Calculations on a neutral phosphorus vacancy (V_P) (site 3 of 5) in monoclinic Ga4In3P5As2 (Cm) (28-atom cell, from the pure elements) with GGA-PBEsol (remark: doubtful: it includes the strain energy of another functional's geometry) yield a defect formation energy of 2.48 eV.

With GGA-PBE, we obtain for antiperovskite Sr3PbO (Pm-3m) (remark: doubtful) a ρ_calc of 5.747 g/cm^3.

Calculations on the hcp Zn(10-10) surface (6.8 Å film) with GGA-PBEsol (remark: doubtful) yield a density of states within about 0.4 eV of the Fermi energy of 0.321 states/eV per atom.

With MEAM (force field), we obtain for the hcp Y(10-11) surface (P63/mmc) (13.6 Å film) a specific surface energy of 1.73 J/m^2.

Calculations on the hexagonal Pd2As(10-10) surface (P-62m) (11.6 Å film) with PET-MAD-S 1.6 (machine-learned potential) yield a specific surface energy of 0.96 J/m^2.

Calculations on the rhombohedral SnPbSSe(11-20) surface (R3m) (4.3 Å film) with GGA-PBE yield a specific surface energy of 0.13 J/m^2.

Experiment gives NiFe (alloy, Fm-3m) a saturation moment per atom of 1.64 μB (magnetic induction). Calculations on NiFe (P-6m2) with GGA-PBEsol yield a net magnetic moment μ of 1.54 μ_B/atom.

With LAK, we obtain for monoclinic WTeMo2O12 (Cm) (remark: doubtful: it includes the strain energy of another functional's geometry) a ΔEf of -1.91 eV per atom.

With HSEsol, we obtain for the zinc blende Si0.5Ge0.5(110) surface (3.9 Å film, hydrogen-capped) a conduction band minimum below the vacuum level of 2.61 eV.

With r²SCAN, we obtain for a neutral sulfur-on-tungsten antisite defect (S_W) (site 1 of 2) in a sheet of W2NbS6 (27-atom cell) a workfunction of 5.90 eV.

Calculations on the orthorhombic GaIn2AsSb2(010) surface (Imm2) (6.7 Å film) with GGA-PBE yield a workfunction of 4.59 eV.

With HSE06@PBE, we obtain for the (010) surface of Cd3S2Se (Imm2) (6.3 Å film) a conduction band minimum below the vacuum level of 3.92 eV.

With TPSS, we obtain for monoclinic Cr2Ti3N5 (C2/m) a density of states within about 0.4 eV of the Fermi energy of 0.367 states/eV per atom, a spin polarization ratio near the Fermi energy of -26.56 % and a largest local magnetic moment (spin contribution) of 2.239 μ_B.

Calculations on the hexagonal VSe(11-20) surface (P63/mmc) (3.6 Å film) with GGA-PBEsol (remark: not the ground state) yield a net magnetic moment μ of 1.10 μ_B/atom.

With r2SCAN+D3(BJ), we obtain for BiSbBr6 (C2) (remark: doubtful: it includes the strain energy of another functional's geometry) a ΔEf of -0.95 eV per atom.

Calculations on a sheet of tetragonal SnO (2 layers) with DFT-LDA yield an energy of cleavage of 0.61 J/m^2.